1. Bi1 Nb5 in Cmmm, no. 65, (100)-oriented surface, 4.6 Å thick: AM05 E_vac − EF 3.89 eV
2. InSn3Se4 in P4/mmm, neutral Se vacancy (next to 4 In and 2 Sn), 32-atom cell, from the pure elements: HSE06 (remark: doubtful: it includes the strain energy of another functional's geometry) formation energy E_f 1.40 eV
3. H6 Li2 Pt1 in Fm-3m, no. 225, (111)-oriented surface, 3.8 Å thick: r2SCAN calculated Eg^dir 4.998 eV
4. Au2 Ca1 Mg4 in P42/mnm, no. 136, (001)-oriented surface, 4.4 Å thick: HSE06 average DOS within approximately ±0.2 eV of the Fermi level 0.395 states/eV per atom
5. Au7 In6 Sn2 in R3, no. 146, Sb_Sn defect (10-fold site), 1/4 substitution: PET-OMAD-S (machine-learned potential) substitutional energy 0.00 eV
6. MgPd2Ga in P4/mmm, neutral Mg vacancy, 32-atom cell, from the pure elements: BEEF-vdW (remark: doubtful: it includes the strain energy of another functional's geometry) formation energy E_f 1.34 eV
7. Rh1 Ta1 in P2/m, no. 10, (001)-oriented surface, 4.5 Å thick: r2SCAN average DOS within approximately ±0.2 eV of the Fermi level 1.161 states/eV per atom
8. Ga1 Nb5 Sn2 in C2/c, no. 15, (100)-oriented surface, 10.6 Å thick: r2SCAN calculated VBM–CBM gap 0.00 eV [expt.: bulk Ga1 Nb5 Sn2 (I4/mcm): band gap 0 eV (a metal, no gap)]
9. As4 Cu3 Mg1 Sr2 in C222, no. 21, Mn_Cu defect (5-fold site), 1/9 substitution: r2SCAN (remark: doubtful) substitutional energy -0.08 eV
10. Ag2 Cu1 S4 Si1 in I-4, no. 82, Al_Si defect, 1/4 substitution: BEEF-vdW substitutional energy -0.26 eV
11. ordered Sr0.75Ca0.25SnO3 in Pm, no. 6, neutral V_O defect (site 2 of 8), pure-element reservoirs, 40-atom supercell: HSE06 formation energy E_f 4.57 eV
12. ordered Mg0.5Zn0.5In2O4 in R3m, no. 160, neutral O_i defect, pure-element reservoirs, 28-atom supercell: r2SCAN+D3(BJ)-ATM formation energy E_f 1.60 eV
13. Al1 Ca6 Mg5 in Immm, no. 71: PBEsol θD from elastic constants 321.7 K
14. ScZrRh2 in P4/mmm: HSE06 average DOS within approximately ±0.4 eV of the Fermi level 0.569 states/eV per atom
15. Ir7 Sb1 Si10 in P1, no. 1, dopants far apart: HISS (remark: doubtful: it includes the strain energy of another functional's geometry) E(pair) − E(isolated defects) -0.480 eV
16. TiNbMo2 in Fm-3m, neutral Ti vacancy, 32-atom cell: SG4 average DOS within approximately ±0.4 eV of the Fermi level 1.069 states/eV per atom
17. 1T-SnSe2 in P-3m1, no. 164, Be_Sn defect, 1/9 substitution: r2SCAN+D3(BJ) calculated maximum gap around the Fermi energy 0.491 eV, calculated HOMO-LUMO energy gap ΔEHL 0.000 eV [expt.: SnSe2 (P-3m1): band gap 1.0 eV (n-type)]
18. SrAuP in Pmmm, neutral P vacancy, 24-atom cell: PBEsol average DOS within approximately ±0.4 eV of the Fermi level 0.268 states/eV per atom
19. Pt3NiO8, neutral Pt vacancy in a sheet, 36-atom cell: AM05 (remark: doubtful) net μ_spin per cell 1.974 μB
20. Ag1 Bi1 Br2 S1 in Cmcm, no. 63, neutral Bi_Ag defect, pure-element reservoirs, 30-atom supercell: r2SCAN+D3(BJ) (remark: doubtful) formation energy E_f 1.52 eV
21. C4 Hf3 Mo1 in P-1, no. 2: PBEsol average DOS within approximately ±0.4 eV of the Fermi level 0.318 states/eV per atom
22. Au1 O1 in C2/c, no. 15, (001)-oriented surface, 5.1 Å thick: PBEsol calculated VBM–CBM gap 0.20 eV
23. Cd1 S2 Se4 Zn5 in P31m, no. 157: PBEsol (remark: doubtful) average ε∞ 6.945, static refractive index n(0) averaged over directions 2.635
24. Bi1 Sb1 Te3, isolated sheet: PBE0@PBE calculated maximum gap around the Fermi energy 1.767 eV, calculated HOMO-LUMO energy gap ΔEHL 1.767 eV